Compound  Symmetry  System  lab value  Theory  Computed band gap [eV]
ScAlN2  P4/mmm  +1.6% biaxial strain in the (001) plane, other dimensions held  -  DFT (r2SCAN)  1.20
tetragonal Ga3B4P7  No. 119  at 1.5 GPa  -  DFT (r2SCAN)  0.61
rhombohedral Nb3C2  No. 167  lattice fixed to that of Zr3C2  -  hybrid DFT (HSE06)  0.00
triclinic BeAl2Te3Se  No. 1  [100] axis strained uniaxially by +1.5%  -  DFT (r2SCAN)  2.12
trigonal Ru5Ge  No. 164  -  -  hybrid DFT (HSE06)  0.00
monoclinic CsCuAlF6  No. 5  lattice fixed to that of CsAgAlF6  -  v2-sregTM  1.13
orthorhombic ZrGeO4  No. 65  (010) biaxial strain, ε_∥ = -2.25%, ε_⊥ = 0  -  DFT (PBEsol)  1.62
cubic Fr2TiCl6  No. 225  -  -  hybrid DFT (HSE06)  3.65
MgAg4Sn  F-43m  -  -  HISS+SOC  0.00
tetragonal MgCdZn2Se4  No. 111  -  -  GW (G0W0@HSE06)  2.88
trigonal Mo3SnS6Se2  No. 156  -  -  r2SCAN+D3(BJ)  0.00
orthorhombic Al2TaNbO8  No. 71  -  -  MN12-SX  3.42
CsCl-type CoSi  No. 221  -2.25% equibiaxial strain in (001)  -  rSCAN  0.00
HfTi2GeO8  Imm2  -  -  DSH  4.05
B1 ZrN  -  [111] axis strained by +3%, remaining dimensions unchanged  unstrained ZrN (Fm-3m): band gap 0 eV (a metal, no gap)  hybrid DFT (HSE06)  0.00
orthorhombic Au4CuSn  No. 65  -  -  hybrid DFT (HSE06)  0.00
hexagonal KYS2  No. 194  -  KYS2 (R-3m): band gap 4.01 eV (doped, band edge in photoluminescence excitation)  DFT-LDA  2.19
monoclinic Mg2BeHgZn2Te6  No. 5  -  -  hybrid DFT (HSE06)  2.09
hexagonal WZrC2  No. 174  lattice fixed to that of WTiC2  -  DFT (r2SCAN)  0.00
tetragonal LaGe2NbO8  No. 119  -  -  DD-RSH-CAM  5.21
tetragonal TaAgPtNi  No. 119  -  -  hybrid DFT (HSE06)  0.00
KFe2IO6  R3  -  -  LDA+U  2.15
tetragonal BaGaAlSe4  No. 125  (001) biaxial strain, ε_∥ = +1.5%, ε_⊥ = 0  -  DFT (PBEsol)  1.82
tetragonal TiNbCu2  No. 123  lattice fixed to that of TiNbZn2  -  DFT (r2SCAN)  0.00
monoclinic Pt2Cl5F3  No. 8  -  -  GW (G0W0@r2SCAN)  2.23
orthorhombic PtSi2  No. 58  -  -  TM  0.00
orthorhombic CaAlGa2  No. 63  -  -  WC  0.00
tetragonal ScZr2ZnN  No. 123  -  -  hybrid DFT (HSE06)  0.00
orthorhombic AgCuAlIn3  No. 24  -  -  DFT (PBEsol)  0.00
SnHfO3  R3m  started as R3m  -  RS-DDH  4.07
NaSe3  Imm2  -  -  DFT (PBEsol)  0.00
Sr2PbO4-type Cd2SnO4  -  -  -  LMBJ  2.69